r²SCAN gives U₂Nb₃Al₂Si₂ [Pnma, no. 62] a volume per atom of 18.9 A^3/atom.
r²SCAN+U predicts that the (010) facet of Sr₃Ca₂V₃O₁₃ [P2₁/m, no. 11] (on: anion) has an adsorption energy of atomic hydrogen on a surface anion of -2.82 eV.
HSE06 gives NiTeO₃ [Pnma, no. 62] a largest local moment of 1.72 μ_B, a volume magnetization μ0M of 0.00 T and an energy of the lowest non-ferromagnetic order relative to the ferromagnetic state of -21 meV per magnetic atom. Experimentally, it has an ordered moment of 1.88 μB (for Ni, along b, 2.5 K, neutron powder diffraction).
r²SCAN+rVV10 gives CdInF₃ [Pnma, no. 62] a volume per atom of 16.6 A^3/atom.
HSE06 predicts that Y₂Ni₂O₇ [Imma, no. 74] has a computed band gap of 1.63 eV.
r²SCAN predicts that the (010) facet of Zn₂SnSiN₄ [Pc, no. 7] has an ionization potential of 5.10 eV.
r²SCAN gives a neutral missing Gd atom (V_Gd) in GdNi₃ [P3m1, no. 156] (gadolinium chemical potential at its upper limit) an energy of formation of 1.17 eV.
DD-r²SCANH with spin-orbit coupling gives AsTeS₂ [P1, no. 1] a difference between the lowest direct and fundamental band gaps (E_dir − Eg) in DD-r2SCANH of 0.11 eV.
r²SCAN+rVV10 predicts that CdPdIn₂Te₄ [I-42m, no. 121] has a computed band gap of 0.00 eV.
HSE06 predicts that Ga₇Al₇O₁₈ [R32, no. 155] has a computed band gap of 2.61 eV.
r²SCAN gives La₂Ta₂O₇Cl₂ [C2/m, no. 12] a total magnetic moment per atom of 0.00 μB/atom.
r²SCAN gives In₃₁TcO₃₂ [P4mm, no. 99] a volumetric mass density of 5.93 g/cm³, a formation energy ΔEcp relative to the most competing phases of 45 meV atom⁻¹ and a cohesive energy of the solid of 4.19 eV per atom.